Calculated properties

We ran LDA on anhydrite (CaSO4) (+1.6% uniaxial strain along [100]) (remark: doubtful) and found that its hole effective mass (harmonic mean over directions) is 3.978 mₑ.
Experiment gives Y2O3 (Ia-3) a volume of 15.07 Å³/atom (298 K, diffraction). When cubic Y2O3 is calculated with vdW-DF-cx, the V/N is 14.9 Å^3/atom.
As measured, MoS1.5Se0.5 (alloy, P63/mmc) has an optical gap of 1.79 eV (1 layer, photoluminescence). We ran GW (G0W0 from PBE) on ordered MoS1.5Se0.5 (P3m1, no. 156) and found that its calculated band gap is 1.12 eV.
We ran optB88-vdW on Ti3TaSi4 (titanium tantalum silicide) (Pmmm, no. 47) (-3.6% uniaxial strain along [001]) and found that its calculated band gap is 0.00 eV.